{"compound": "Sn2PbBaO6", "space_group": "P4/mmm", "method": "B3LYP", "calculated minimum direct energy gap [eV]": 3.938}
{"compound": "ordered Sn0.375Si0.625", "space_group": "Cm", "method": "HSE06@PBE", "calculated E_gap [eV]": 0.65}
{"compound": "Sn12Co4Ho", "space_group": "Im-3", "method": "GGA-PBE", "formation energy from the elements [eV/atom]": -0.07}
{"compound": "δ′-NbN", "method": "GGA-PBE", "near-Fermi-level density of states (DOS, window half-width ≈ 0.2 eV) [states/eV per atom]": 0.205, "mean carrier speed at the Fermi energy [10⁵ m/s]": 4.468}
{"compound": "Cr3Mo4TiN8", "space_group": "P3m1", "system": "pressurized to 8 GPa", "method": "r²SCAN", "cell parameter a [Å]": 2.784, "lattice parameter c [Å]": 21.65, "ρ_calc [g cm⁻³]": 7.992, "average nearest-neighbor distance [Å]": 2.079, "smallest first-neighbour distance of nitrogen [Å]": 2.015, "maximum first-shell N–neighbour separation r_max [Å]": 2.195}
{"compound": "WNbSSe3", "space_group": "P3m1", "system": "(0001) in-plane biaxial strain of +2%", "method": "r²SCAN", "near-Fermi-level density of states (DOS, window half-width ≈ 0.2 eV) [states/eV per atom]": 0.489}
{"compound": "W3MoO12", "space_group": "I4mm", "system": "at 12 GPa", "method": "GGA-PBEsol", "cell parameter a [Å]": 7.409, "lattice parameter c [Å]": 7.660, "ρ_calc [g cm⁻³]": 6.630, "average nearest-neighbor distance [Å]": 1.810, "smallest first-neighbour distance of molybdenum [Å]": 1.730, "maximum first-shell Mo–neighbour separation r_max [Å]": 1.864}
{"compound": "Ga3InTeSe3", "space_group": "P3m1", "system": "ε = +3% along [11-20], all other strain components zero", "method": "PET-OMat-S+D3(BJ) (machine-learned potential)", "lowest ω_opt(Γ) (< 0 if imaginary) [cm-1]": 14.43}
{"compound": "AgAuTa2", "space_group": "Pmmm", "method": "WC", "near-Fermi-level density of states (DOS, window half-width ≈ 0.2 eV) [states/eV per atom]": 0.783, "mean carrier speed at the Fermi energy [10⁵ m/s]": 4.797}
{"compound": "cubic perovskite AlLaO3", "method": "HSE", "calculated minimum direct energy gap [eV]": 5.018, "expt.": "AlLaO3 (perovskite, R-3c): band gap 5.6 eV"}
{"compound": "3R-AlCuO2", "method": "GGA-PBE", "remark": "doubtful", "harmonic average of the effective mass of holes over crystal directions [m₀]": 2.302, "expt.": "hole mass 0.6 m_e (delafossite 3R, single crystal, in the basal plane, 300 K, ARPES)"}
{"compound": "sodalite-type MgO", "method": "SevenNet-l3i5 (machine-learned potential)", "volume per atom [Å³ per atom]": 15.0, "expt.": "MgO (Fm-3m): volume 9.34 Å³/atom (diffraction)"}